{"formula": "barium diselenide", "sg": "I4/mcm", "xc": "r2SCAN+rVV10", "volume [Å³/atom]": 31, "experimental value": "BaSe2 (C2/c): volume = 33.10 Å³/atom (diffraction)"}
{"formula": "CaMg2Sb2", "sg": "P-3m1", "xc": "DFT-r2SCAN", "calculated gap's slope with the logarithm of the volume [eV]": 1.52, "gap's slope with pressure [meV per GPa]": -35.2, "calculated least direct gap's slope with the logarithm of the volume [eV]": -1.35}
{"formula": "Ba2PbI6", "sg": "Immm", "xc": "r2SCAN+rVV10", "net moment [μB/atom]": 0.0}
{"formula": "Cd2Sr2P2Te", "sg": "R-3m", "xc": "r2SCAN+rVV10 with independent particles and r2SCAN+rVV10's gap", "electronic permittivity by independent particles": 8.65, "spread of the onset of absorption between polarisations [eV]": 0.16}
{"formula": "BeRh5Mg2B2", "sg": "P4/mbm", "xc": "r2SCAN, from the optical spectrum", "plasma energy of the free electrons [eV]": 4.89}
{"formula": "SrBrO4Cl", "sg": "Cm", "xc": "DFT-r2SCAN", "volume [Å³/atom]": 17}
{"formula": "BiOAt", "sg": "Pnma", "xc": "r2SCAN+rVV10", "net moment [μB/atom]": 0.0}
{"formula": "NiLaAsN", "sg": "P4/nmm", "xc": "DFT-r2SCAN", "remark": "the magnetic order is undecided", "net moment [μB/atom]": 0.1}
{"formula": "Ge2As2Te5", "sg": "P-3m1", "xc": "DFT-r2SCAN", "calculated Kane energy of the transition across the least direct gap [eV]": 6.22, "calculated height of the onset of absorption above the band gap [eV]": 0.19}
{"formula": "CaCu4Al8", "sg": "I4/mmm", "xc": "r2SCAN+rVV10", "density [g/cm³]": 4.35, "energy above competing phases [meV/atom]": -7, "cohesive energy [eV/atom]": 4.03, "states at Fermi level [per eV per atom]": 0.20}
{"formula": "Pb2CN2S", "sg": "R-3m", "xc": "r2SCAN+rVV10", "lowest optical vibration at Γ [cm⁻¹]": 41, "highest vibration at Γ, with the longitudinal shift [cm⁻¹]": 2126}
{"formula": "chalcopyrite silver indium ditelluride", "xc": "r2SCAN with spin-orbit coupling", "linear coefficient of the valence edge's spin splitting in r2SCAN [eV Å]": 0.24, "valley splitting of the valence edge in r2SCAN [meV]": 0.000}
{"formula": "ZnSrCl4", "sg": "I4_1/a", "xc": "HSE06, on the structure from r2SCAN+rVV10", "electronic permittivity in HSE06": 2.96}
{"formula": "InScCs2Br6", "sg": "Fm-3m", "xc": "the Bethe-Salpeter equation (on r2SCAN's bands)", "height of the lowest singlet exciton above the lowest triplet [meV]": 110.8, "binding energy of the lowest singlet exciton by the Bethe-Salpeter equation [eV]": 0.475}
{"formula": "ThCuKTeS2", "sg": "Cmcm", "xc": "DFT-r2SCAN", "electronic permittivity by r2SCAN": 5.31}
{"formula": "Li17Nb3Rh2Te8", "sg": "P4/nmm", "case": "wavelength: 633, thickness: 10", "xc": "PBEsol, from the optical spectrum", "plasma energy of the free electrons [eV]": 1.43}
{"formula": "RbSeCN", "sg": "Cm", "xc": "r2SCAN, static, by perturbation theory", "powder's static d [pm/V]": 2.63, "static d for like polarisations in the best direction [pm/V]": 5.62}
{"formula": "PdLi2H4", "sg": "I4_1/acd", "xc": "r2SCAN+rVV10", "density [g/cm³]": 3.26, "cohesive energy [eV/atom]": 2.78}
{"formula": "Cs3BeI5", "sg": "I4/mcm", "xc": "r2SCAN+rVV10", "energy of formation [eV/atom]": -1.5}
{"formula": "AuNaCs", "sg": "Cmcm", "xc": "DFT-r2SCAN", "energy of formation [eV/atom]": -0.1}
{"formula": "In2Te", "sg": "I4/mmm", "xc": "r2SCAN+rVV10, for the best-conducting or the mean polarisation", "energy of the lowest plasmon for the best-conducting or the mean polarisation [eV]": 12.93}
{"formula": "GaB2F7", "sg": "Cm", "xc": "r2SCAN+rVV10", "volume [Å³/atom]": 14}
{"formula": "CuRhY3", "sg": "R3", "xc": "r2SCAN, from the Fermi surface", "mean plasma frequency [eV]": 1.48}
{"formula": "InCdCl3", "sg": "Pnma", "xc": "r2SCAN+rVV10", "volume [Å³/atom]": 26}